We ran PBEsol on Ti5Pt3 (space group P-4m2) (remark: without LO-TO splitting) and found that its ω_max(Γ) is 349 1/cm.
When Cu2NiPt (space group #123) is calculated with MACE-MPA-0 (machine-learned potential), the ΔH_f is -0.07 eV atom⁻¹.
We ran PET-MAD-S 1.6 (machine-learned potential) on K4Pb2BiSb3 (space group Cm) and found that its bulk modulus B_0 is 13 GPa.
When Ag2InGaTe4 (space group #82) is calculated with r2SCAN, the average volume per atom is 32.4 Å³/atom.
We ran r2SCAN on Ba2GeSe4 (space group #40) and found that its ε(0) is 11.2.
When La2PtAl3 (space group #166) (at a pressure of 1 GPa) is calculated with r2SCAN, the min. optical phonon freq. at Γ (imag. as negative) is 84.23 1/cm.
When Mo3SSe4Te (space group Cm) is calculated with PET-OMat-S+D3(BJ) (machine-learned potential), the bulk modulus B_0 is 52 GPa.
We ran rVV10 on CdCN2 (space group #12) and found that its mass per unit volume is 4.646 g/cc, its mean nearest-neighbour (NN) spacing is 1.528 Å, its lattice parameter a is 6.209 Å, its unit cell dimension b is 3.585 Å, its lattice parameter c is 5.317 Å and its β (conventional cell) is 113.0 deg.
We ran mBEEF on SrMgZn2H4F4 (space group #65) (remark: doubtful: it includes the strain energy of another functional's geometry) and found that its mixing enthalpy with respect to Cmmm SrMgZn2F8 and Cmmm SrMgZn2H8 is -27.04 meV per atom.
When MoVS2Se2 (space group #156) is calculated with BEEF-vdW, the ΔH_f is -0.78 eV atom⁻¹.
We ran r2SCAN+SOC on Ag2SbTe (space group P-6m2) and found that its DOS within ~0.2 eV of E_F is 0.501 states/eV per atom.
We ran r2SCAN on Y4PSbBi2 (space group #10) and found that its average distance from Y to its 6 nearest neighbors is 3.069 Å.
We ran r2SCAN+SOC on Ca3Sn2PbSe6 (space group C2/m) and found that its average volume per atom is 27.1 Å³/atom.
When Heusler HfRu2Sn is calculated with PBEsol, the DOS within ~0.2 eV of E_F is 0.110 states/eV per atom, the G_VRH is 118.0 GPa, the Hill Young's modulus E_H is 300.8 GPa, the C11 is 378.3 GPa, the C12 is 144.3 GPa and the C44 is 118.7 GPa.
We ran r2SCAN on V2Ag3 (space group #139) and found that its mass per unit volume is 9.081 g/cc, its mean nearest-neighbour (NN) spacing is 2.690 Å, its lattice parameter a is 2.690 Å, its lattice parameter c is 21.51 Å and its average distance from the Ag site to its 12 nearest neighbors is 2.822 Å.
When Mg3ZnO4 (space group #65) (under biaxial strain of +2% in the (001) plane) is calculated with GW (G0W0 from HSE06), the calculated band gap E_g is 6.08 eV.
When Li2SnO3 (space group #65) (uniaxial [100] strain of +1.2%) is calculated with PET-OMat-S (machine-learned potential) (remark: without LO-TO splitting), the ω_max(Γ) is 596 1/cm.
We ran r2SCAN on rhombohedral ScCuO2 and found that its average volume per atom is 12.8 Å³/atom. When it is measured, the volume is 12.75 Å³/atom (diffraction).
We ran r2SCAN on KAuS (space group #63) and found that its elastic Debye temperature θ_D is 138.2 K.
We ran rev-vdW-DF2 on HfZr3Ge4 (space group #8) (remark: doubtful: it includes the strain energy of another functional's geometry) and found that its mixing enthalpy with respect to Cmcm ZrGe and Cmcm HfGe is 0.173 meV per atom.
We ran optB88-vdW on RbIn4 (space group #139) and found that its DOS within ~0.2 eV of E_F is 0.365 states/eV per atom.
When CdZn4Se4Te (space group #160) (at a pressure of 0.5 GPa) is calculated with CHGNet 0.3.0 (machine-learned potential), the average volume per atom is 25.5 Å³/atom.
We ran PBEsol on Mg2GaBiO6 (space group #146) and found that its min. optical phonon freq. at Γ (imag. as negative) is 173.9 1/cm.
We ran r2SCAN+D3(BJ) on hexagonal Sb2Te (space group #164) (uniaxial [1-100] strain of -1.6%) (remark: without LO-TO splitting) and found that its ω_max(Γ) is 178 1/cm. When Sb2Te (P-3m1) is measured, the highest zone-centre phonon is 162 cm⁻¹ (film, Raman at room temperature).
We ran r2SCAN on monoclinic AlNbO4 (uniaxial [010] strain of +3%) and found that its lattice parameter a is 12.00 Å, its unit cell dimension b is 3.879 Å, its lattice parameter c is 6.444 Å, its mass per unit volume is 4.265 g/cc, its mean nearest-neighbour (NN) spacing is 1.858 Å and its largest O–ligand distance in the first coordination shell is 2.146 Å. As measured, AlNbO4 (C2/m) has a = 12.156, b = 3.735, c = 6.489 Å (X-ray powder diffraction, on the paper's own axes).
When TiRu2In (space group #225) is calculated with LDA, the average volume per atom is 14.8 Å³/atom.
We ran PBEsol on PtPd2NiGe2 (space group #115) and found that its bulk modulus B_0 is 185 GPa.
When ZrTiSe3Te (space group P3m1) is calculated with rVV10, the C33 is 44.26 GPa, the C44 is 11.65 GPa and the Hill-averaged Poisson ratio is 0.245.
When BaIrRhO6 (space group #149) is calculated with HISS+SOC, the average volume per atom is 14.7 Å³/atom.
When In2Ga3P4As (space group #160) is calculated with r2SCAN-L, the electron band mass is 0.08 mₑ.
We ran r2SCAN on zinc-blende ZnSe (space group F-43m) (+1.8% shear strain between [110] and [001]) and found that its strain energy per atom is 0.942 meV per atom and its stress in shear is 0.738 GPa.
When GdPd2In (space group #225) (under biaxial strain of -1% in the (001) plane) is calculated with WC, the net magnetization is 1.79 μB/atom.